First-principles data

DFT-HSE06 run on cubic Rb₂KCoH₆ (No. 225), (110) face, film 11.7 angstroms in thickness finished: calculated smallest direct gap = 3.030 eV
DFT-HSE06 run on trigonal Mo₂PtC (No. 164), (101̄0) face, film 5.0 angstroms in thickness finished: calculated band gap = 0.0 eV
PET-OMat-S (machine-learned potential) run on tetragonal ScTaGa (No. 129) finished: formation energy = -0.4 eV/atom
DFT (LDA) run on Zr2AlC (R-3m), (11-20) surface, 6.6 Å film finished: density of states within about 0.2 eV of the Fermi level = 0.803 states/eV per atom
WC run on Sc3Pd7 (C2/m), (100) surface, 7.0 Å film (remark: doubtful) finished: density of states within about 0.2 eV of the Fermi level = 0.485 states/eV per atom
optB86b-vdW run on cubic Rb₃RhH₆ (No. 225), (110) face, film 9.1 angstroms in thickness (remark: doubtful: it includes the strain energy of another functional's geometry) finished: surface energy = 0.5 J/m2
PET-OMAD-S (machine-learned potential) run on Cu3BiTe4 (Fmm2) finished: volume = 28 Å³/atom
HSE12s run on hexagonal Ni₃In, (0001) face, film 4.2 angstroms in thickness (remark: doubtful: it includes the strain energy of another functional's geometry) finished: surface energy = 0.6 J/m2
DFT-r2SCAN run on orthorhombic Ti₂Ta₂Co₃RuAl₈ (No. 42) finished: mean distance from Ru to its 12 nearest neighbours = 2.628 Å
DFT-HSE06 run on CdZn3S3Se (P3m1), Ga substituting for Cd (next to 4 S), 1 in 8 (remark: doubtful: it includes the strain energy of another functional's geometry) finished: substitution energy = 1.3 eV
DFT-HSE06 run on monoclinic TiVS₃ (No. 11), S-site Se (4-fold site), 1/18 substitution (remark: doubtful: it includes the strain energy of another functional's geometry) finished: substitution energy = 0.5 eV
r²SCAN+SOC run on tetragonal TiRu₂NiAl₂ (No. 99), Ti-site Mo, 1/4 substitution finished: substitution energy = 2.0 eV
DFT-PBEsol run on tetragonal HfZr₂CrN₄ (No. 119), neutral vacant Hf site, 32 atoms per supercell (remark: doubtful) finished: net spin moment of the cell = 10.04 μB
HSE06+D3 run on trigonal H₂P₂ZrO₆ (No. 147), 2D form, layer count 2 finished: calculated band gap = 6.3 eV
DFT-r2SCAN run on monoclinic ordered InP₀.₇₅As₀.₁₂₅Sb₀.₁₂₅ (No. 6), neutral vacant P site (site 2 of 6), relative to the pure elements, supercell of 32 atoms finished: formation energy = 2.3 eV
DFT (LDA) run on Mo2SSeTe2, sheet (remark: doubtful) finished: ionization potential = 5.3 eV
DFT-HSE06 run on Mg2CdZn2Se5 (Imm2), (100) surface, 6.2 Å film finished: electron affinity = 3.4 eV
DFT-HSE06 run on orthorhombic ordered W₀.₅Mo₀.₅Se₀.₅Te₁.₅ (No. 31), 2D form, 1-layer slab (remark: doubtful: it includes the strain energy of another functional's geometry) finished: formation energy = -0.3 eV/atom
DFT-r2SCAN run on tetragonal Y₃ZnAl₂ (No. 123), neutral vacant Al site, 24 atoms per supercell finished: density of states within about 0.4 eV of the Fermi level = 0.617 states/eV per atom
OFR2 run on orthorhombic In₃SbTe₂ (No. 71) finished: calculated band gap = 0.0 eV
DFT (LDA) run on trigonal WMo₂O₈ (No. 164), 2D form, 1-layer slab finished: work function = 6.0 eV
DFT-PBEsol run on hexagonal Ca₂Mg₆Y (No. 191), (101̄0) face, film 7.9 angstroms in thickness finished: work function = 3.4 eV
DFT-PBEsol run on WMo4S4Se6, Sb substituting for Se (site 1 of 6) in a sheet, 1 in 12 finished: substitution energy = 2.1 eV
DFT-PBEsol run on trigonal RuRh₂Ga₃ (No. 164), neutral vacant Rh site (site 3 of 3), 36 atoms per supercell finished: density of states within about 0.4 eV of the Fermi level = 0.327 states/eV per atom
HISS run on tetragonal ordered Mg₀.₂₅Hg₀.₇₅Te (No. 121), Hg-site Cd (site 1 of 2), 1/12 substitution finished: calculated widest gap near the Fermi level = 1.177 eV, calculated gap between filled and empty levels = 1.177 eV
vdW-DF-C09 run on Fe (Fm-3m), (001) surface, 6.8 Å film finished: work function = 4.7 eV [measured: Fe (Im-3m): work function 4.67 eV ((001) face)]
PBEsol+DMFT run on rhombohedral Mg₂Fe₃P (No. 166), Mg-site In, x_In = 6.25% (remark: not the ground state) finished: largest lasting moment of a d shell in the paramagnet = 1.275 μB, largest instantaneous moment of a d shell = 2.038 μB
r²SCAN+rVV10 run on linzhiite (FeSi₂), (001) face, film 10.2 angstroms in thickness finished: surface energy = 2.5 J/m2
DFT-r2SCAN run on rhombohedral Zr₂ZnN (No. 166), (112̄0) face, film 6.5 angstroms in thickness finished: surface energy = 1.9 J/m2
DFT-r2SCAN run on cubic Cu₃AsS₄ (No. 215), As-site Be, 1/4 substitution finished: density of states within about 0.4 eV of the Fermi level = 0.461 states/eV per atom
DFT-PBEsol run on tetragonal Ag₄Cu (No. 123), (110) face, film 8.1 angstroms in thickness finished: work function = 4.4 eV
BEEF-vdW run on monoclinic Tl₃SeF (No. 11), (010) face, film 4.2 angstroms in thickness finished: electron affinity = 2.6 eV